First-principles data

Compound	Symmetry	System	Method	Remark	Result	experiment
Co4SnP	P-6m2, No. 187	at 4 GPa	PBE	-	volume per atom 12 Å^3/atom	-
Cu2TlTe2	I4/mmm	-	PBEsol	-	density of states within about 0.2 eV of the Fermi energy 0.322 states/eV per atom; direction-averaged Drude plasma frequency 3.690 eV; in-plane Drude plasma frequency 4.242 eV; Drude plasma frequency for light polarized along c 2.203 eV; directionally averaged resistivity–mean free path product 23.13 10⁻¹⁶ Ω m²; ρλ figure of merit for basal-plane transport 17.41 10⁻¹⁶ Ω m²	-
ordered InGa0.5Al0.5O3	R3, No. 146	uniaxial strain ε = +2.25% along [0001]	PBE	-	a-axis length 5.206 angstrom; unit cell dimension c 14.55 angstrom; crystallographic density D_x 6.161 g cm⁻³; mean nearest-neighbour distance 1.989 angstrom; smallest first-neighbour distance of indium 2.132 angstrom; longest In–X distance (X = first-shell neighbor) 2.339 angstrom	-
GaPO4	C2221	-	PBE+D4	-	volume per atom 13 Å^3/atom	volume 13.89 Å³/atom (diffraction)
ordered Ba0.5Ca0.5F2	P4/mmm, No. 123	ε_biax = +3% in the (001) plane, all other strains zero	HSE06@PBE	-	calculated electronic band gap 8.2 eV	-
Zr2SnPtS8	C2/c, No. 15	-	revPBE	doubtful	directionally averaged hole effective mass (harmonic mean) 0.736 m0	-
GaS	R-3m, No. 166	-	LDA	-	calculated electronic band gap 1.4 eV	GaS (3-layer polytype, R-3m): band gap 2.55 eV (film, room-temperature photoluminescence)
ScIn4GaN6	C2/m	-	MACE-MPA-0 (machine-learned potential)	-	Hill-averaged shear modulus G_H 84.77 GPa; isotropic Young's modulus in the Voigt–Reuss–Hill (VRH) scheme 217.5 GPa; ν (Hill average) 0.283; v_L (polycrystal) 6.142 km/s; v_t (polycrystal) 3.378 km/s; Debye temperature (elastic) 486.2 K	-
hcp Ge	-	-	r²SCAN	doubtful	mean Fermi velocity ⟨v_F⟩ 14.28 10⁵ m/s	-
4H-SnS2	-	-	PBE+D3(BJ)	-	heat of formation -0.5 eV/atom	SnS2 (P-3m1): formation enthalpy -153.6 kJ/mol (298 K)
ordered Mg0.6Zn0.4O	R-3m, No. 166	at 2 GPa	LAK	-	calculated E_g^dir 3.198 eV	-
Al2NP	R3m, No. 160	ε_biax = +1.5% in the (0001) plane, all other strains zero	PBE	without LO-TO splitting	highest phonon wavenumber at q = 0 (without LO–TO splitting) 621 1/cm	-
Sn2C3Si3	R3m, No. 160	-	PBE	-	volume per atom 16 Å^3/atom	-
PdNiGe2	Pmn21, No. 31	-	PBE	-	longest Ge–X distance (X = first-shell neighbor) 2.929 angstrom	-
NiCo2Si6	P-3m1, No. 164	-	PBE	-	volume per atom 13 Å^3/atom	-
LaBi3	Pm-3m	-	PBE+D3	-	volume per atom 31 Å^3/atom	-